Computed values

Formula  Symmetry  System  experimental value  Theory  Formation energy [eV per atom]
VLa₂Te₄  P2₁/c  -  -  r2SCAN+rVV10  -1.43
CeScCdH7  P-1  -  -  r2SCAN+rVV10  -0.43
Ta3Te5  P21/m  -  -  r2SCAN+rVV10  -0.39
Na4CdOF4  I4/mmm  -  -  r²SCAN  -2.58
Cr₃CsO₈  P3̄m1  -  -  r2SCAN+U  -1.96
Ga₂SbAs₃  Cm  -  -  r2SCAN+rVV10  -0.22
Cu₂Se  P2₁/c  without spin polarization  Cu2Se (P21/c): formation enthalpy = -65.7 kJ/mol, or -0.227 eV/atom (powder, 298.15 K, EMF)  r2SCAN+rVV10  -0.12
Pt4Si  I4/mmm  -  -  r²SCAN  -0.48
ScSrO  P2/m  -  -  r²SCAN  -2.08
Co6AgAl  R-3m  -  -  r²SCAN  0.10
HfLaO  Pbcm  -  -  r²SCAN  -2.02
Ga₂Ag₃P₃  P1  -  -  r2SCAN+rVV10  -0.20
WO3(NO)(NO3)  Cm  -  -  r2SCAN+rVV10  -0.91
CrSbS₃  Pnma  -  -  r²SCAN  -0.69
Ag2Nb2S5  Pmc21  -  -  r2SCAN+rVV10  -0.86
Mn₂Sr₅O₉  C2/m  -  -  r2SCAN+U  -2.76
Al2O3  I4/m  -  Al2O3 (α, R-3c): formation enthalpy = -1675.7 kJ/mol, or -3.4735 eV/atom  r²SCAN  -3.13
Hg2GeBi4  R3m  -  -  r2SCAN+rVV10  0.07
IrFe₃O₆  R3̄  -  -  r²SCAN  -1.38
Sc₂Ni₂O₅  P1̄  -  -  r2SCAN+U  -2.68
LaBiO2  R-3m  -  -  r2SCAN+rVV10  -2.58
NbCo3P2  Pm  -  -  r2SCAN+rVV10  -0.71
MnYC₂  Cmcm  -  -  r²SCAN  -0.35
Ga₂Ge₃N₄  P2₁  -  -  r²SCAN  -0.29
Au2Ir2Te5  P21/m  -  -  r2SCAN+rVV10  -0.17
Bi4Te5  C2/m  -  Bi4Te5 (P-3m1): formation enthalpy = -0.1718 eV/atom (powder, 298 K, EMF of concentration cells)  r2SCAN+rVV10  -0.21
Ba3Mo4N8  Cm  no spin  -  r²SCAN  -0.71
Pd₈Si  P3̄1m  -  -  r²SCAN  -0.19
RuZrNi₂Cl₁₂  P2/c  -  -  r2SCAN+U+rVV10  -1.25
Co₃CdS₄  P4̄3m  -  -  r²SCAN  -0.54
CoTaB  P6̄2m  -  -  r²SCAN  -0.61
ZnGeF4  R-3m  -  -  r²SCAN  -2.32